First-principles data

Formula & Space group & System & Functional & Bulk modulus B$_0$ [GPa] & experiment \\
\hline
Lu & P6$_3$/mmc & - & GGA-PBEsol & 50 & bulk modulus 47.4 GPa (298 K) \\
TaMoN & R3m & - & r²SCAN & 300 & - \\
HfRuPtSi$_2$ & I-4m2 & - & GGA-PBEsol & 214 & - \\
NbC & P-6m2 & - & GGA-PBEsol & 287 & NbC (Fm-3m): bulk modulus 307 GPa (initial value from lattice parameter compression, shock-based marker pressure scale, high-pressure X-ray diffraction) \\
Ti$_3$NbC$_4$ & Pm-3m & - & GGA-PBEsol & 284 & - \\
2H-SnS$_2$ & P-3m1 & at 1.5 GPa & PBE+D3(BJ) & 49 & SnS2 (berndtite, P-3m1): bulk modulus 29 GPa (single crystal, isothermal, linear P-V fit to 5 GPa, static compression) \\
rock-salt ScN & Fm-3m & - & GGA-PBEsol & 214 & bulk modulus 221 GPa (powder, synchrotron XRD in a diamond anvil cell to 53.9 GPa) \\
zinc-blende GaAs & F-43m & -3% biaxial strain in the (001) plane & GGA-PBEsol & 81 & unstrained GaAs (cubic, F-43m): bulk modulus 75 GPa \\
CuAl$_3$ & Pm-3m & - & PET-OMAD-S (machine-learned potential) & 85 & - \\
MoSi2-type OsAl$_2$ & - & - & GGA-PBEsol & 202 & - \\
cubic PbF$_2$ & - & - & r2SCAN+rVV10 & 81 & bulk modulus 63 GPa (cubic, 296 K, adiabatic) \\
YGaN2 & P3m1 & -1% biaxial strain in the (0001) plane & GGA-PBEsol & 134 & - \\
ordered AlSb$_{0.75}$As$_{0.25}$ & P-43m & - & PET-OMAD-S (machine-learned potential) & 54 & - \\
PbCl$_2$ & Fm-3m & - & GGA-PBEsol & 44 & PbCl2 (Pnma): bulk modulus 34 GPa \\
MgPt & P-6m2 & - & PET-OMAD-S (machine-learned potential) & 120 & - \\
Sc2InYN4 & R-3m & - & GGA-PBEsol & 191 & - \\